DFT results

Ga2PSb (P3m1) by PBEsol -> cell volume per atom 24.2 Å³ per atom
ordered CdS0.5Se0.5 (P3m1), +1.5% uniaxial strain along [0001] by Stillinger-Weber (force field) -> cell volume per atom 26.5 Å³ per atom
hafnium oxide (Pca21), at 7.5 GPa by PBEsol -> cell volume per atom 10.6 Å³ per atom [experimental value: HfO2 (P21/c) at ambient pressure: volume 11.53 Å³/atom (diffraction)]
Zn5CdS5Se (P3m1), +1.6% biaxial strain in the (10-10) plane by PBE -> cell volume per atom 22.1 Å³ per atom
bismuth oxytelluride (R3m) by rev-vdW-DF2 -> cell volume per atom 21.6 Å³ per atom
Al2AsSb (R3m) by MACE-MPA-0 (machine-learned potential) -> cell volume per atom 26.4 Å³ per atom
ordered In0.5Ga0.5N (P3m1) by PBE -> cell volume per atom 13.9 Å³ per atom
Sn6Cu5Co (P-3m1), -2% uniaxial strain along [1-100] by PBE -> cell volume per atom 18.8 Å³ per atom
6H-SiC (P63mc) by PET-OMat-S+D3(BJ) (machine-learned potential) -> cell volume per atom 10.3 Å³ per atom [experimental value: volume 10.36 Å³/atom (6-layer polytype, diffraction)]
ordered Si0.5Sn0.5 (I-4m2), at 2 GPa by r2SCAN -> cell volume per atom 21.0 Å³ per atom
Al3In2YSc3N9 (P31m) by PBEsol -> cell volume per atom 10.9 Å³ per atom
CrTaC2 (P-6m2) by PBE -> cell volume per atom 11.7 Å³ per atom
ordered Ba0.5Sr0.5TiO3 (Pm) by rigid-ion Morse (force field) (remark: doubtful) -> cell volume per atom 12.5 Å³ per atom
ReNi4 (I4/m) by PBEsol -> cell volume per atom 11.1 Å³ per atom
zinc-blende cadmium telluride by PBEsol -> cell volume per atom 34.2 Å³ per atom [experimental value: volume 34.01 Å³/atom (diffraction)]
ordered Sc0.5In0.5N (C2/m) by MACE-MPA-0 (machine-learned potential) -> cell volume per atom 12.2 Å³ per atom
SnSi5C6 (Pm) by PBE -> cell volume per atom 11.4 Å³ per atom
Na2Mn3TaO8 (R-3m) by PBEsol (remark: not the ground state) -> cell volume per atom 11.8 Å³ per atom
Al7Ga2P3As6 (Cm), -3% uniaxial strain along [100] by GFN1-xTB (tight binding) -> cell volume per atom 21.6 Å³ per atom
MoTiN2 (P63/mmc), -2% biaxial strain in the (0001) plane by PBE -> cell volume per atom 9.6 Å³ per atom
TaTiSi4 (F222), at 4 GPa by PBE -> cell volume per atom 14.1 Å³ per atom
ZrPtS2Se2 (P-3m1) by r²SCAN+rVV10 -> cell volume per atom 22.5 Å³ per atom
Sn6CoAu5 (P-3m1) by vdW-DF -> cell volume per atom 24.5 Å³ per atom
LuYMg8Rb2Sb8 (C2/m), -2% biaxial strain in the (001) plane by PET-OMAD-S (machine-learned potential) -> cell volume per atom 28.1 Å³ per atom
ScInAl2S6 (R3) by PBEsol -> cell volume per atom 19.1 Å³ per atom
Al2PAs (R3m) by PW91 -> cell volume per atom 22.1 Å³ per atom
P2FeGaO6 (R3m) by PBEsol -> cell volume per atom 12.6 Å³ per atom
Ti2W3 (C2/m) by PBEsol -> cell volume per atom 15.7 Å³ per atom
ordered W0.25Mo0.75 (R-3m), -1.2% uniaxial strain along [1-100] by PBE -> cell volume per atom 15.8 Å³ per atom
BeCd2SSe2 (I-4m2) by r2SCAN -> cell volume per atom 23.4 Å³ per atom
GeSiCSn (Cm) by PBE -> cell volume per atom 18.8 Å³ per atom
Cs4As3Cl3 (Cm), -1% biaxial strain in the (001) plane by PBEsol -> cell volume per atom 39.7 Å³ per atom